DFT results

| Compound | Space group | Case | lab value | Method | Remark | Result |
|---|---|---|---|---|---|---|
| ordered Sn0.25Si0.25Ge0.5 | No. 160 | (11-20) facet, 8.3 Å slab, dangling bonds saturated with H | - | rev-vdW-DF2 | doubtful: it includes the strain energy of another functional's geometry | E_surf with the bulk solid and H2 molecules as reference states 0.399 J/m² |
| monoclinic GaAlO3 | - | - | GaAlO3 (alloy, R-3c): band gap 6.45 eV (film, XPS energy-loss onset) | rSCAN | - | calculated bandgap energy 3.92 eV |